Calculated properties

## Al1 B2 Ga1 P4 (Pm, #6)
PBEsol results
remark: without LO-TO splitting
highest-frequency Γ mode without LO–TO splitting: 714 cm-1

## Cu1 Hf1 In1 Pd1 (F-43m, #216), +3% isotropic strain within the (110) plane
SevenNet-l3i5 (machine-learned potential) results
lowest zone-centre optic mode frequency (negative when imaginary): 59.22 cm-1

## W4Ag (I4/m)
PBEsol results
room-temperature resistivity: 34.0 μΩ·cm

## Al2 V1 Zr1 (P4/mmm, #123)
r2SCAN+SOC results
formation enthalpy: -0.30 eV/atom

## Au2 I4 Rb1 Tl1 (I222, #23)
r2SCAN results
cell volume per atom: 40.8 Å³ per atom

## Mo2 Ti2 V1 (R-3m, #166)
MS0 results
calculated band gap: 0.00 eV

## MnZrO3 (R-3)
PBEsol results
formation enthalpy: -2.55 eV/atom

## Ag2 Ga2 S3 Te1 (C2, #5)
PBEsol results
remark: without LO-TO splitting
highest-frequency Γ mode without LO–TO splitting: 337 cm-1

## Td-WSe2 (Pmn21)
r2SCAN+D3(BJ) results
cell volume per atom: 21.2 Å³ per atom
observed: WSe2 (P63/mmc): volume = 20.15 Å³/atom (diffraction)

## K2HfF4BrCl (Cm)
PET-MAD-S 1.6 (machine-learned potential) results
Debye temperature from elastic wave velocities: 211.1 K

## Al1 C1 Ta1 Zr1 (Cm, #8)
PBEsol results
polycrystalline longitudinal sound velocity: 6.138 km/s
transverse wave speed cT in a polycrystalline solid: 3.677 km/s
Debye temperature from elastic wave velocities: 487.0 K

## Ge4 Si1 Sn3 (Cm, #8), at p = 2 GPa
HSE06 results
calculated band gap: 0.00 eV

## Sn1 Sr4 Te5 (I4/mmm, #139)
GW (G0W0@HSE06) results
calculated band gap: 1.46 eV

## O4 Si1 Ti1 (P63mc, #186)
PBEsol results
static dielectric constant: 4.8
observed: Ti0.5Si0.5O2 (alloy): static permittivity = 23 (sol-gel film calcined at 600 C, 0.5 kHz to 13 MHz, approximate)

## Br1 I2 Sc1 (C2/m, #12)
HSE06+D3 results
calculated smallest valence-to-conduction band gap at the same k-point: 2.269 eV

## Ca1 Cu1 Ga1 La1 (F-43m, #216)
PBEsol results
Debye temperature from elastic wave velocities: 253.1 K

## Au1 Cu1 In1 Zr1 (F-43m, #216)
PBEsol results
near-Fermi-level density of states (DOS, window half-width ≈ 0.2 eV): 0.360 states/eV per atom
Fermi velocity averaged over the Fermi surface: 6.445 10⁵ m/s
GH: 35.60 GPa
VRH Young's modulus: 98.34 GPa
single-crystal elastic constant C11: 157.1 GPa
single-crystal elastic constant C12: 128.6 GPa

## CrB-type NbB
PET-OMAD-S (machine-learned potential) results
remark: without LO-TO splitting
highest-frequency Γ mode without LO–TO splitting: 584 cm-1

## Al1 As2 Ga3 In1 Sb3 (Cm, #8), at p = 1.5 GPa
HSE06 results
cell volume per atom: 26.8 Å³ per atom

## Al2 Au1 Nb1 (P4/mmm, #123), -2% isotropic strain within the (100) plane
HSE06 results
calculated band gap: 0.00 eV

## C2 Hf3 N2 Zr1 (Cmmm, #65)
LDA results
formation enthalpy: -1.67 eV/atom

## C3 O1 Ta4 (Pm-3m, #221)
r2SCAN results
cell volume per atom: 11.1 Å³ per atom

## Pt2 Ti1 (I4/mmm, #139), in the HfPt2 lattice
HISS results
calculated band gap: 0.00 eV

## Au2 Cu1 Ga3 Sn3 Zr3 (P-1, #2), -2% isotropic strain within the (010) plane
r2SCAN results
cell volume per atom: 18.5 Å³ per atom